Calculated properties

crystal & space group & system & theory & cell volume per atom [Å³/atom] & lab value \\
\hline
SrMg2Zn6 & Immm & - & hybrid DFT (HSE06) & 21.2 & - \\
HfTaW2Si4C8 & Cm & - & PET-OMAD-S (machine-learned potential) & 12.0 & - \\
Ni2CuSe6 & C2/m & -2% uniaxial strain along [010] & DFT (PBEsol) & 17.3 & - \\
ordered Mg0.6Hg0.4Se & I-4m2 & - & hybrid DFT (HSE06) & 27.5 & - \\
WNi4 & I4/m & - & r²SCAN+rVV10 & 11.3 & volume = 11.67 Å³/atom (diffraction) \\
C2MgN2Se2 & P2_1/c & - & HSE06+D3 & 20.6 & - \\
CdHg3Te4 & Pmn21 & -0.75% biaxial strain in the (001) plane & DFT (PBEsol) & 34.2 & - \\
ZnHgGe2P3As & P1 & - & PET-OMat-S (machine-learned potential) & 22.5 & - \\
Ta3Nb4Co6 & R-3m & ε_biax = -1.5% in the (0001) plane & DFT (PBEsol) & 13.6 & - \\
Cu4Ge2SeSTe4 & Cm & - & DFT (r2SCAN) & 24.4 & - \\
MgLaYO4 & Aem2 & - & DFT (PBEsol) & 12.8 & - \\
PdNi2B & Cmcm & ε_biax = +0.5% in the (001) plane & DFT (PBEsol) & 10.2 & - \\